Simulation summary

| Formula | Symmetry | Case | lab value | Method | Bulk modulus [GPa] |
|---|---|---|---|---|---|
| rhombohedral NbAlC | No. 160 | - | - | PBEsol | 191 |
| tetragonal ordered ZnSe0.5Te0.5 | No. 115 | -1.2% biaxial strain in the (001) plane | - | PBEsol | 60 |
| monoclinic AlGa2P2Sb | No. 8 | - | - | PET-OMat-S+D3(BJ) (machine-learned potential) | 70 |
| O3-RhNaO2 | - | - | - | PET-OMAD-S (machine-learned potential) | 124 |
| tetragonal CoRuSi2 | No. 123 | on the lattice of RuCoAl2 | - | PBE | 160 |
| tetragonal TiZrHf2N4 | No. 139 | - | - | PBEsol | 280 |
| tetragonal ordered CdS0.5Se0.5 | No. 115 | - | - | PBEsol | 57 |
| rhombohedral GaScY2N4 | No. 166 | - | - | PET-OMat-S (machine-learned potential) | 168 |
| monoclinic In2Na2Se3S | No. 8 | - | - | PBEsol | 44 |
| cubic zinc monosulfide | - | at 5 GPa | ZnS (zincblende, F-43m) at ambient pressure: bulk modulus 76.9 GPa (experimental value quoted from literature) | PET-OMAD-S (machine-learned potential) | 98 |
| cubic TlSr | No. 221 | - | - | PBEsol | 30 |
| trigonal ZnPb2STe2 | No. 164 | - | - | PET-OMAD-S (machine-learned potential) | 51 |
| tetragonal Al2RhTa | No. 123 | - | - | PBEsol | 182 |
| monoclinic Ca6As2PI3 | No. 12 | - | - | PET-OMAD-S (machine-learned potential) | 31 |
| cubic Al3Cu | No. 221 | - | - | PBEsol | 100 |
| tetragonal zirconium(II) hydride | - | - | bulk modulus 119 GPa (body-centred tetragonal, powder, synchrotron X-ray diffraction in diamond anvil cell) | PBE | 133 |